Simulation summary

CdBeSi<sub>2</sub>P<sub>4</sub> in I-4, external pressure of 8 GPa by GGA-PBE → volume per atom 17.7 Å³/atom
Pt6GeSi2 in P-6 by rev-vdW-DF2 → volume per atom 15.2 Å³/atom
Ga2AlBAs4 in Pm by GGA-PBE → volume per atom 21.1 Å³/atom
TiTaV<sub>2</sub>C<sub>4</sub> in P2/c, (100)-plane biaxial strain: -0.75% by r²SCAN → volume per atom 9.7 Å³/atom
NaZn2Ge2 in I4/mmm by r²SCAN → frequency of the lowest Γ-point optical mode (negative values denote imaginary frequencies) 55.12 cm-1
ScBiSeTe<sub>2</sub> in R3m by PBE+D3(BJ) → elastic constant C<sub>13</sub> 25.32 GPa, elastic constant C<sub>33</sub> 64.67 GPa, elastic constant C<sub>44</sub> 29.99 GPa
V<sub>2</sub>HfSb<sub>3</sub> in Cmcm by GGA-PBE → maximum spin magnetic moment on a single atom 0.490 μ_B
germanium, external pressure of 1.5 GPa by DFT-LDA → volume per atom 21.9 Å³/atom [expt.: Ge (Fd-3m) at ambient pressure: volume = 22.63 Å³/atom (diffraction)]
ZnP2O6 in Cc by GGA-PBE → calculated minimum direct energy gap 4.935 eV
Ba2SnNbO6 in P4/mmm by SevenNet-l3i5 (machine-learned potential) → E<sub>form</sub> -2.47 eV per atom
Zn<sub>5</sub>CoO<sub>6</sub> in Cm by PBEsol+U (remark: not the ground state) → maximum spin magnetic moment on a single atom 2.682 μ_B
LuScGaAlO6 in Cm by MACE-MPA-0 (machine-learned potential) → volume per atom 11.4 Å³/atom
ordered Hf<sub>0.25</sub>Zr<sub>0.5</sub>Ti<sub>0.25</sub>Si in Pmm2 by DFT-LDA → volume per atom 16.5 Å³/atom
Mn<sub>2</sub>NCl in P3m1, fixed Co<sub>2</sub>NCl cell by GGA-PBEsol → DOS within ~0.2 eV of E<sub>F</sub> 0.786 states/eV per atom, avg. Fermi velocity v<sub>F</sub> 1.944 10⁵ m/s, spin polarization near the Fermi level 60.70 %, maximum spin magnetic moment on a single atom 2.881 μ_B
Sn4GeSTe4 in R3m, +1% biaxial strain in the (11-20) plane by GGA-PBE (remark: doubtful: the gap is so narrow that the bands may be inverted) → orientationally averaged effective hole mass (harmonic average) 0.319 m_e
ordered Sn<sub>0.6</sub>Ge<sub>0.3</sub>Si<sub>0.1</sub> in R3m, (0001)-plane biaxial strain: -0.8% by GFN1-xTB (tight binding) → energy difference ΔE with respect to the unstrained lattice 0.906 meV per atom, ⟨σ<sub>∥</sub>⟩ (tension positive) -0.702 GPa